With PET-OMAD-S (machine-learned potential), we obtain for Ga3N2As (space group #119) (-4.5% biaxial strain in (100), no Poisson relaxation) an energy relative to the unstrained cell of 54.85 meV/atom and a mean in-plane stress, positive in tension of -14.86 GPa. With optB88-vdW, we obtain for marcasite-type OsSb2 (+2% uniaxial deformation along [100]) a volume of 23.0 Å³ per atom. Measurements on unstrained OsSb2 (Pnnm) find a volume of 20.95 Å³/atom (diffraction). Calculations on Na2Ti7Mn2O19 (space group #12) with PBE+U yield a lattice constant a of 12.26 Å, a lattice constant b of 3.800 Å, a lattice constant c of 15.69 Å and a β of the conventional cell of 105.4 °. With DFT (PBEsol), we obtain for ThCr2Si2 (space group I4/mmm) (+1% biaxial strain in the (001) plane) a calculated band gap of 0.00 eV. Calculations on Ba2ZrTiO6 (space group #38) (applied [010]–[100] shear of +1.12%) with rigid-ion Morse (force field) (remark: doubtful) yield an energy relative to the unstrained cell of 0.550 meV/atom and a shear stress of 1.136 GPa. Calculations on cubic SrTiO3 (+2.4% uniaxial deformation along [111]) with DFT-LDA (remark: without LO-TO splitting) yield a top optical phonon of 561 cm⁻¹. Measurements on unstrained SrTiO3 (cubic perovskite, Pm-3m) find a highest zone-centre phonon of 544 cm⁻¹ (single crystal, 300 K, infrared ellipsometry). Calculations on Ti2Ag (space group #139) (+3% uniaxial deformation along [110]) with PET-OMat-S (machine-learned potential) yield an energy relative to the unstrained cell of 3.106 meV/atom and a uniaxial stress, positive in tension of 1.705 GPa. Calculations on Ba4PbZr5O15 (space group #123) with r2SCAN meta-GGA (remark: doubtful) yield a mean electron mass of 0.58 electron masses. Calculations on InAl3P2As2 (space group #25) (ε_biax = +3% in the (010) plane) with WC yield a mean electron mass of 0.31 electron masses. With BLYP, we obtain for CoCuHg2 (space group #123) a density of states within about 0.2 eV of the Fermi level of 1.004 states/eV per atom, a mean Fermi velocity of 2.944 10⁵ m/s, a spin polarisation near the Fermi level of -60.75 % and a largest spin moment on one atom of 1.240 μB. With DFT (PBEsol), we obtain for Sc3AlN4 (space group #139) a calculated band gap of 0.25 eV. Calculations on Be2GaN2Cl (space group #187) with HSE06@PBE yield a calculated band gap of 2.08 eV.